Calculated properties

When Cr6GaAl (space group Pm-3) is calculated with r²SCAN (remark: without LO-TO splitting), the top optical phonon is 343 cm-1.
When Cd5SeS4 (space group R3m) is calculated with r²SCAN+rVV10 (remark: without LO-TO splitting), the top optical phonon is 299 cm-1.
We ran r²SCAN on orthorhombic Cu2MnGeS4 (remark: without LO-TO splitting) and found that its top optical phonon is 383 cm-1. Experiment gives Cu2MnGeS4 (Pmn21) a highest zone-centre phonon of 408 cm⁻¹ (Raman).
We ran r²SCAN on BiRhO3 (space group R3c, no. 161) (remark: without LO-TO splitting) and found that its top optical phonon is 581 cm-1.
We ran r²SCAN+rVV10 on CaB2N2H10 (space group C2) (remark: without LO-TO splitting) and found that its top optical phonon is 3527 cm-1.
We ran r²SCAN on gallium orthoarsenate (space group I41md, no. 109) (remark: without LO-TO splitting) and found that its top optical phonon is 853 cm-1.
When BaSeF6 (space group R-3m, no. 166) is calculated with r²SCAN (remark: has imaginary modes; without LO-TO splitting), the top optical phonon is 550 cm-1.
We ran r²SCAN on ZrAu3 (space group Pmmn, no. 59) (remark: without LO-TO splitting) and found that its top optical phonon is 177 cm-1.
When SnSO4 (space group P-1) is calculated with r²SCAN+rVV10 (remark: without LO-TO splitting), the top optical phonon is 1143 cm-1.
When fresnoite-type barium titanium germanate (space group P4bm, no. 100) is calculated with r²SCAN (remark: without LO-TO splitting), the top optical phonon is 901 cm-1.
When MoN2 (space group P-6m2) is calculated with r²SCAN (remark: without LO-TO splitting), the top optical phonon is 1084 cm-1.
When ilmenite-type NaMgCl3 is calculated with r²SCAN (remark: without LO-TO splitting), the top optical phonon is 310 cm-1.
When triberyllium diphosphide (space group P42/nmc, no. 137) is calculated with r²SCAN (remark: without LO-TO splitting), the top optical phonon is 655 cm-1.
We ran r²SCAN+U on Ba2La2NiTe2O12 (space group R-3, no. 148) (remark: without LO-TO splitting) and found that its top optical phonon is 720 cm-1.
When KY(NH2)4 (space group C2/c, no. 15) is calculated with r²SCAN (remark: has imaginary modes; without LO-TO splitting), the top optical phonon is 3504 cm-1.
When MnSe2I12 (space group C2/m) is calculated with r²SCAN+U+rVV10 (remark: has imaginary modes; without LO-TO splitting), the top optical phonon is 190 cm-1.
We ran r²SCAN+U on CsTiF4 (space group P4/nmm) (remark: without LO-TO splitting) and found that its top optical phonon is 585 cm-1.
When Ba3AgBiO6 (space group R-3c, no. 167) is calculated with r²SCAN (remark: without LO-TO splitting), the top optical phonon is 549 cm-1.
When Ag2SiS3 (space group C2/c) is calculated with r²SCAN (remark: without LO-TO splitting), the top optical phonon is 543 cm-1.
We ran r²SCAN+rVV10 on RbYbBr3 (space group Pnma, no. 62) (remark: without LO-TO splitting) and found that its top optical phonon is 165 cm-1.
When BaSnSiSe4 (space group P21/m, no. 11) is calculated with r²SCAN+rVV10 (remark: has imaginary modes; without LO-TO splitting), the top optical phonon is 434 cm-1.
When AgNbO(SeO3)2 (space group Cmcm) is calculated with r²SCAN+rVV10 (remark: has imaginary modes; without LO-TO splitting), the top optical phonon is 915 cm-1.
We ran r²SCAN on caesium zinc phosphate (space group Pna21, no. 33) (remark: has imaginary modes; without LO-TO splitting) and found that its top optical phonon is 1138 cm-1.
When (H3O)2ZrF6 (space group C2/c, no. 15) is calculated with r²SCAN+rVV10 (remark: without LO-TO splitting), the top optical phonon is 3112 cm-1.
When antarcticite (CaCl2·6H2O) is calculated with r²SCAN+rVV10 (remark: without LO-TO splitting), the top optical phonon is 3657 cm-1.
We ran r²SCAN on YBiWO6 (space group P-31c, no. 163) (remark: has imaginary modes; without LO-TO splitting) and found that its top optical phonon is 781 cm-1.
When Cs2SeBr4 (space group I4/mmm, no. 139) is calculated with r²SCAN+rVV10 (remark: without LO-TO splitting), the top optical phonon is 166 cm-1.
When filled skutterudite CeOs4P12 is calculated with r²SCAN (remark: without LO-TO splitting), the top optical phonon is 452 cm-1.
When Gd2TiO5 (space group P21/c, no. 14) is calculated with r²SCAN (remark: without LO-TO splitting), the top optical phonon is 830 cm-1.
We ran r²SCAN+rVV10 on Cd2SnSiAs4 (space group I-42m, no. 121) (remark: without LO-TO splitting) and found that its top optical phonon is 396 cm-1.
We ran r²SCAN+rVV10 on Ba2SrIn2As4 (space group C2/m, no. 12) (remark: without LO-TO splitting) and found that its top optical phonon is 218 cm-1.
We ran r²SCAN+U on MgNi2O3 (space group P-3m1, no. 164) (remark: without LO-TO splitting) and found that its top optical phonon is 592 cm-1.